Calculated properties

TlLi2AsBr6 in R-3, No. 148, on the lattice of Li2TlSbBr6 | LDA | theoretical band gap: 2.2 eV
ordered PbHf0.5Zr0.5O3 in R3, No. 146 | LAK | theoretical band gap: 3.3 eV
KNa2Au3C6 in C2/m | WC | theoretical band gap: 1.5 eV
TlCaCsF4 in I4mm, No. 107 | evGW0@r2SCAN | theoretical band gap: 7.5 eV
MoZrTi2C4 in Pmmm, No. 47 | BEEF-vdW | theoretical band gap: 0.0 eV
CdScLaZn in I-4m2, No. 119, on the lattice of MgLaScCd | vdW-DF2 | theoretical band gap: 0.0 eV
HfSi2GeO8 in Cmm2, No. 35, at 1.5 GPa | PBEsol | theoretical band gap: 2.7 eV
HfCuLiBr6 in R3, No. 146, +0.75% shear strain between [1-100] and [0001] | r2SCAN+D3(BJ)-ATM | theoretical band gap: 2.1 eV
TiLu2MgO6 in R-3, No. 148 | HSE06 | theoretical band gap: 5.1 eV
alpha-InCuSe2 | HSE06 | theoretical band gap: 0.8 eV [experimental value: band gap = 1.02 eV (chalcopyrite, approximate)]
Sn4AuRu in P4/mmm, No. 123 | r2SCAN+SOC | theoretical band gap: 0.0 eV
ZnCd2S3 in P6_3mc, No. 186 | evGW0@r2SCAN | theoretical band gap: 2.6 eV
Al3Ag in C2/c, No. 15, on the lattice of CuAl3 | HSE06 | theoretical band gap: 0.0 eV
ordered MgSi0.5Ge0.5Se3 in R3, No. 146 | HSE06 | theoretical band gap: 1.1 eV
ZnCd2Se3 in Imm2, No. 44 | PBEsol | theoretical band gap: 0.6 eV [experimental value: ZnCd2Se3 (alloy, P63mc): band gap = 1.99 eV (295 K, photoluminescence)]
Sn3AgEu in I4mm, No. 107 | AM05+U+SOC | theoretical band gap: 0.0 eV
ordered Sc0.4Ga0.4In0.2N in Immm, No. 71 | PBE0 | theoretical band gap: 3.1 eV
RhGeO4 in Cmmm, No. 65, +1% uniaxial strain along [010] | HSE06 | theoretical band gap: 0.0 eV
SnAg2MgS4 in P-42m, No. 111, -3% biaxial strain in the (001) plane, other dimensions held | DSH | theoretical band gap: 2.3 eV
In7N3As3Sb in Imm2, No. 44, -2.4% uniaxial strain along [001] | rMS-RPBEl | theoretical band gap: 0.0 eV
ordered GaP0.2As0.2Sb0.6 in R3m, No. 160, -1.6% biaxial strain in the (10-10) plane | LDA | theoretical band gap: 0.0 eV
Al4CuAg2Ir in P3m1, No. 156 | vdW-DF-C09 | theoretical band gap: 0.0 eV
MgSi2O5 in Cmcm, No. 63 | DD-RSH-CAM+SOC | theoretical band gap: 8.6 eV
ZnAl2SeTe3 in P1, -0.75% uniaxial strain along [001] | HSE06 | theoretical band gap: 2.5 eV
Zn2CaCs2Se3S in Cm, No. 8 | HSE06 | theoretical band gap: 2.9 eV
CrCuSe2 in R3m, No. 160 | HSE06 | theoretical band gap: 0.6 eV
ZnAg2SiO4 in Pc, No. 7, -0.5% uniaxial strain along [001] | HSE12 | theoretical band gap: 2.7 eV
ordered Sn0.75Si0.25 in Pmma, No. 51 | PBEsol | theoretical band gap: 0.0 eV
Sn3HgPb2S6 in P-31m | HISS+SOC | theoretical band gap: 0.0 eV
ordered Zn0.5Cd0.5AlAsO in P2_1, No. 4 | HSE06 | theoretical band gap: 1.2 eV
AsF4 in P1, No. 1, at 3 GPa | HSE06+D3(BJ) | theoretical band gap: 6.6 eV
BeCu2SiTe4 in I-4 | r2SCAN50+SOC | theoretical band gap: 3.6 eV